{"compound": "Ca2GeO4", "space_group": "Pbam, orthorhombic", "method": "DFT (r2SCAN)", "lowest q = 0 optical phonon frequency ν_opt (minus sign if imaginary) [cm^-1]": 59.09, "average electronic part of the relative permittivity": 3.698, "zero-frequency electronic refractive index (directional average)": 1.923}
{"compound": "Ta5V", "space_group": "P4/mmm, tetragonal", "system": "+1.5% [110] uniaxial strain", "method": "PET-OMat-S (machine-learned potential)", "elastic strain energy [meV per atom]": 1.109, "uniaxial stress (tension positive) [GPa]": 1.394}
{"compound": "SrCuAg", "space_group": "P-6m2, hexagonal", "method": "PET-OMat-S (machine-learned potential)", "volume per atom [A^3/atom]": 24.8}
{"compound": "LaInF6", "space_group": "Fm-3m, cubic", "system": "(001) biaxial strain, ε = +2%", "method": "r2SCAN+D4", "volume per atom [A^3/atom]": 22.1}
{"compound": "ZnAl2HfO6", "space_group": "R3, rhombohedral", "method": "BLYP", "volume per atom [A^3/atom]": 10.3}
{"compound": "Mg2Cd2SeTe3", "space_group": "Amm2, orthorhombic", "method": "GLLB-SC", "harmonic mean of the directional hole effective masses [m_0]": 0.394}
{"compound": "K2S", "space_group": "Pnma, orthorhombic", "method": "r2SCAN+D4", "volume per atom [A^3/atom]": 30.2, "experiment": "K2S (Fm-3m): volume = 33.65 Å³/atom (diffraction)"}
{"compound": "CdHg3S2Te2", "space_group": "R3m, rhombohedral", "method": "vdW-DF2", "volume per atom [A^3/atom]": 34.9}
{"compound": "Sr4Sb2O", "space_group": "I4mm", "method": "MN12-SX", "theoretical E_g (direct) [eV]": 1.746}
{"compound": "Sc2TiC2", "space_group": "C2/c", "system": "on the lattice of Sc2VC2", "method": "DFT (PBEsol)", "remark": "doubtful", "electron-phonon interaction constant lambda": 0.276, "electron mean free path λ (300 K) [nm]": 5.291}
{"compound": "In2Al3PAs4", "space_group": "I-4m2, tetragonal", "system": "under an applied pressure of 8 GPa", "method": "DFT (r2SCAN)", "lowest q = 0 optical phonon frequency ν_opt (minus sign if imaginary) [cm^-1]": 44.15, "average electronic part of the relative permittivity": 8.787, "zero-frequency electronic refractive index (directional average)": 2.964}
{"compound": "HfTiO4", "space_group": "P2/c, monoclinic", "method": "DFT (PBEsol)", "remark": "without LO-TO splitting", "highest optical phonon frequency at Γ [cm^-1]": 807}
{"compound": "Al2Si2O7", "space_group": "C2/m", "method": "DFT (r2SCAN)", "average electron effective mass [m_0]": 0.42}
{"compound": "PtGaGe", "space_group": "F-43m", "method": "r2SCAN+rVV10", "near-Fermi-level density of states (DOS, window half-width ≈ 0.2 eV) [states/eV per atom]": 0.315, "average electron speed at the Fermi level [10⁵ m/s]": 9.701, "direction-averaged ω_p [eV]": 7.044, "direction-averaged ρλ [10⁻¹⁶ Ω m²]": 10.61}
{"compound": "kesterite-type Cu2ZnSnS4", "method": "r2SCAN+SOC", "volume per atom [A^3/atom]": 19.8, "experiment": "volume = 20.02 Å³/atom (293 K, diffraction)"}
{"compound": "Cd3Ga3Sb3SeS2", "space_group": "Cm", "method": "MACE-MPA-0 (machine-learned potential)", "transverse acoustic velocity v_T in polycrystalline form [km/s]": 1.949, "Debye temperature from elastic constants [K]": 212.3}